First-principles data

We ran DFT-LDA on CaWO4 (No. 88) and found that its calculated energy band gap is 3.91 eV.

When TiNbN2 (No. 141) is calculated with DFT (PBEsol), the N(E) within ~0.2 eV of EF is 0.457 states/eV per atom.

When Co (Fm-3m) is calculated with SCAN, the net spin moment is 1.82 Bohr magnetons per atom. Measurements on Co (Fm-3m) find a saturation moment per atom of 1.7 μB (fcc, approximate value).

We ran MACE-MPA-0 (machine-learned potential) on ordered LiCl0.75Br0.25 (No. 12) and found that its lowest Γ-point phonon frequency excluding acoustic modes (imaginary reported as negative) is 83.34 cm-1.

When GeCo (No. 221) (alternating spin-up and spin-down (001) planes) is calculated with r2SCAN meta-GGA (remark: doubtful: it includes the strain energy of another functional's geometry), the E − E(FM start) is 73.13 meV per Co atom.

We ran r2SCAN meta-GGA on an ultrathin sheet of VMoO5 (uniaxially strained in-plane by -1%, normal to a shortest lattice vector) and found that its valence band maximum below the vacuum level is 6.28 eV.

When ordered Sn0.5Si0.5O2 (No. 14) ((001) biaxial strain, ε = +2.4%) is calculated with PET-OMAD-S (machine-learned potential), the volume is 10.2 Å³ per atom.

When MnPtTe2 (No. 44) ((001) biaxial strain, ε = +1.2%) is calculated with DFT (PBEsol), the volume is 21.3 Å³ per atom.

When ordered Ta0.5Nb0.5Co3 (No. 187) is calculated with DFT (PBE), the volume is 12.0 Å³ per atom.

We ran DFT (PBEsol) on SnHgSTe (No. 25) and found that its volume is 27.0 Å³ per atom.

When fcc Ca (No. 225) is calculated with DFT (PBE), the volume is 42.2 Å³ per atom. As measured, it has a volume of 43.34 Å³/atom (diffraction).

When ordered W0.5Mo0.5O3 (No. 35) is calculated with HSE06@PBE, the calculated energy band gap is 2.74 eV.

We ran DFT (PBE) on TiNb4C2N3 (No. 166) (pressurized to 5 GPa) and found that its volume is 10.6 Å³ per atom.

When Mg2CrMoO8 (Amm2) (-2.25% uniaxial strain along [100]) is calculated with DFT (PBEsol), the calculated direct gap Eg,dir is 2.593 eV.

When BaTe3 (No. 113) (+2.4% strain along [100], no Poisson relaxation) is calculated with HSE06@PBE, the calculated energy band gap is 1.21 eV.

When Al3NSb2 (No. 156) is calculated with DFT (PBEsol), the volume is 22.4 Å³ per atom.

When VHfTaS6 (No. 156) ([1-100] axis strained uniaxially by +2%) is calculated with PBE+D3(BJ), the c is 16.89 Å, the volumetric mass density is 5.843 g/cc, the average nearest-neighbor distance is 2.454 Å, the min. V–1NN distance is 2.385 Å, the maximum distance from V to its first-shell neighbors is 2.411 Å and the average lateral strain is -0.351 %.

When Ba2ZrPbO6 (Fm-3m) is calculated with r2SCAN meta-GGA, the CBM effective mass is 0.37 m0.

We ran r²SCAN+D3(BJ)-ATM on TiSiO4 (F-43m) and found that its formation enthalpy is -3.08 eV/atom.

We ran DFT (PBE) on B20 FeSi (pressurized to 8 GPa) (remark: without LO-TO splitting) and found that its highest optical phonon frequency at Γ is 489 cm-1. When FeSi (cubic, P213) at ambient pressure is measured, the highest zone-centre phonon is 466 cm⁻¹ (single crystal, 20 K, infrared reflectivity with Kramers-Kronig analysis).

When vacancy-ordered double perovskite Cs2SnI6 is calculated with WC, the volume is 40.9 Å³ per atom. Experimentally, it has a volume of 43.67 Å³/atom (293 K, diffraction).

When TiWN (No. 8) ((001) biaxial strain, ε = -1.5%) is calculated with DFT (PBEsol), the N(E) within ~0.2 eV of EF is 0.359 states/eV per atom, the strain-induced change in total energy is 8.451 meV per atom and the average in-plane stress (tensile positive) is -7.602 GPa.

We ran WC on K2GeAs2 (No. 72) ((001) biaxial strain, ε = +3%) and found that its direction-averaged hole mass mh (harmonic mean) is 1.031 m0.

When Cs4AlNbBr12 (No. 166) is calculated with DFT (PBE), the volumetric mass density is 3.799 g/cc, the average nearest-neighbor distance is 2.788 Å, the length of lattice vector a is 7.906 Å, the c is 39.02 Å and the mean bond length between the Al site and its 6 nearest neighbours is 2.552 Å.

We ran rev-vdW-DF2 on BN (No. 187) ((0001) biaxial strain, ε = +1.5%) (remark: doubtful) and found that its direction-averaged hole mass mh (harmonic mean) is 0.934 m0.

When Fe2PtPdNi4 (No. 47) is calculated with DFT (PBE), the N(E) within ~0.2 eV of EF is 0.767 states/eV per atom, the degree of spin polarisation around EF is -61.03 % and the largest single-site spin moment (m_max) is 2.954 μB.

We ran PBE+U on La3MnSnO8 (No. 63) and found that its length of lattice vector a is 5.873 Å, its lattice constant b is 17.91 Å and its c is 7.857 Å.

We ran r2SCAN meta-GGA on C15 CaPt2 (No. 227) and found that its N(E) within ~0.2 eV of EF is 0.653 states/eV per atom and its melting point is 2158 K.

We ran PBE+D3(BJ) on Ga6BAs3Sb4 (No. 160) and found that its volume is 24.9 Å³ per atom.

We ran PET-OMat-S (machine-learned potential) on CdVO3 (No. 221) (pressurized to 12 GPa) and found that its volume is 10.8 Å³ per atom. Measurements on CdVO3 (Pnma) at ambient pressure find a volume of 13.39 Å³/atom (diffraction).

When La2FeTiS6 (No. 225) is calculated with MACE-MPA-0 (machine-learned potential), the lowest Γ-point phonon frequency excluding acoustic modes (imaginary reported as negative) is -164.1 cm-1.

We ran DFT (PBE) on HfSiO4 (No. 46) and found that its volumetric mass density is 2.925 g/cc, its average nearest-neighbor distance is 1.731 Å, its length of lattice vector a is 5.595 Å, its lattice constant b is 10.11 Å and its mean bond length between the Hf site and its 4 nearest neighbours is 1.942 Å. When HfSiO4 (tetragonal, I41/amd) is measured, the density is 7 g/cm³ (298 K).